DFT results

| formula | symmetry | case | experimental value | method | remark | result |
|---|---|---|---|---|---|---|
| CsCoSe2 | C2/m | - | - | DFT-HSE06 | - | volume 23.7 Å³ per atom |
| ordered HfTe0.5Se2.5 | Pm | - | - | r²SCAN+D3(BJ) | - | mean distance from Se to its nearest neighbour 2.543 Å; mean distance from Te to its nearest neighbour 2.584 Å |
| ordered In0.2Ga0.8P | I-4m2 | - | - | GW (G0W0@HSE06) | - | calculated band gap 2.18 eV |
| Al5InAs3P3 | P3m1 | - | - | HISS | - | mean electron effective mass 0.32 electron masses |
| IrMo3Zr2 | R-3m | applied [11-20]–[1-100] shear of +4.5% | - | r²SCAN-L | - | density of states within about 0.2 eV of the Fermi level 0.774 states/eV per atom |
| Ag3Zr6Ti2Hf | Cmmm | - | - | DFT-PBEsol | - | density of states within about 0.4 eV of the Fermi level 0.861 states/eV per atom; shear modulus (Hill average) 44.61 GPa; Young's modulus (Hill average) 118.2 GPa; highest zone-centre vibration of the computed cell 229.2 cm⁻¹; energy of mixing from HfZr2Ag and TiZr2Ag in the P4/mmm structure 5.301 meV/atom; Poisson's ratio (Hill average) 0.324 |
| Hg3BeTe3S | R3m | - | - | DFT-HSE06 | - | volume 29.2 Å³ per atom |
| RuLaBa2O6 | P-1 | 16 GPa | RuLaBa2O6 (P-1) at ambient pressure: volume 15.59 Å³/atom (diffraction) | DFT-r2SCAN | not the ground state | volume 14.2 Å³ per atom |
| VTa5 | P4/mmm | - | - | rev-vdW-DF2 | - | lowest optical phonon at the zone centre (negative if imaginary) 52.20 cm⁻¹ |
| Zr2AlN3 | Immm | - | - | DFT-HSE06 | - | formation energy -1.48 eV per atom |
| Hf2Ba3O7 | I4/mmm | under biaxial strain of +0.75% in the (100) plane | - | DFT-HSE06 | - | calculated band gap 5.12 eV |
| Sr4N2HBr | R-3m | - | - | optB88-vdW | - | elastic constant C33 71.32 GPa; elastic constant C44 27.09 GPa; Poisson's ratio (Hill average) 0.225; longitudinal speed of sound in a polycrystal 4.495 km/s; transverse speed of sound in a polycrystal 2.679 km/s; elastic Debye temperature 313.4 K |
| Ru5Ta | P4/mmm | - | - | rMS-RPBEl | - | calculated band gap 0.00 eV |
| Cs2AgIrCl6 | Fm-3m | - | - | DFT-HSE06 | - | calculated smallest direct gap 2.172 eV |
| InTiSc2O | P4/mmm | - | - | DFT (LDA) | - | density of states within about 0.2 eV of the Fermi level 0.840 states/eV per atom; largest spin moment on one atom 0.000 μB |
| Ta2VC2Si | I4mm | - | - | DFT-r2SCAN | - | formation energy -0.39 eV per atom |
| ordered Ba0.5Ca0.5F2 | I4_1/amd | - | - | DFT-HSE06 | without LO-TO splitting | highest zone-center phonon frequency 355 cm⁻¹ |
| InVZr2 | P4/mmm | - | - | PET-OMat-S (machine-learned potential) | - | lowest optical phonon at the zone centre (negative if imaginary) 116.3 cm⁻¹ |
| Al4CdN4Te | R3m | - | - | DFT-r2SCAN | - | volume 14.4 Å³ per atom |
| ScSbSeTe2 | C2/m | - | - | r²SCAN+rVV10 | - | volume 30.1 Å³ per atom |
| Mg2CaH6 | P4/mmm | under biaxial strain of +2.4% in the (110) plane | - | DFT-r2SCAN | - | lowest optical phonon at the zone centre (negative if imaginary) 115.5 cm⁻¹; mean electronic relative permittivity 3.521; long-wavelength refractive index (mean over directions) 1.876 |
| AlSbAs2 | Cm | - | - | PET-OMAD-S (machine-learned potential) | - | shear modulus (Hill average) 33.60 GPa; Young's modulus (Hill average) 85.49 GPa; Poisson's ratio (Hill average) 0.272; longitudinal speed of sound in a polycrystal 4.375 km/s; transverse speed of sound in a polycrystal 2.448 km/s; elastic Debye temperature 289.1 K |
| SrZn2PbTeSe3 | Pm | - | - | DFT-HSE06 | - | formation energy -0.98 eV per atom |
| Au9Nb2Hf | P-3m1 | - | - | DFT-r2SCAN | - | volume 18.0 Å³ per atom |
| Zr4C2SSe | P-6m2 | - | - | DFT-r2SCAN | - | resistivity from phonons at 300 K (in the basal plane) 13.74 μΩ cm; resistivity from phonons at 300 K (along c) 33.26 μΩ cm; electron-phonon coupling constant λ 0.145; electrons' mean free path at 300 K 20.43 nm |
| PdGeTe | F-43m | - | - | r²SCAN-L | - | formation energy -0.15 eV per atom |
| FePtNi | I4mm | +0.8% biaxial strain in the (110) plane | - | PET-OMat-S (machine-learned potential) | - | volume 13.0 Å³ per atom |
| Cu3KS2 | P-3m1 | - | - | PET-OMAD-S (machine-learned potential) | without LO-TO splitting | highest zone-center phonon frequency 433 cm⁻¹ |
| RuCrTa2N2 | P4mm | - | - | PET-OMat-S (machine-learned potential) | - | highest zone-centre vibration of the computed cell 572.7 cm⁻¹; energy of mixing from TaCrN and TaRuN in the P4/nmm structure 18.80 meV/atom |
| AlCd2AgTe4 | I-42m | 6 GPa | - | DFT-HSE06 | - | calculated band gap 2.18 eV |
| AgLiPd2Ti2 | Amm2 | - | - | DFT-r2SCAN | - | lowest optical phonon at the zone centre (negative if imaginary) -28.65 cm⁻¹ |
| MgZnI2 | P63/mmc | on the lattice of MgHgI2 | - | DD-r²SCANH | - | calculated smallest direct gap 3.858 eV |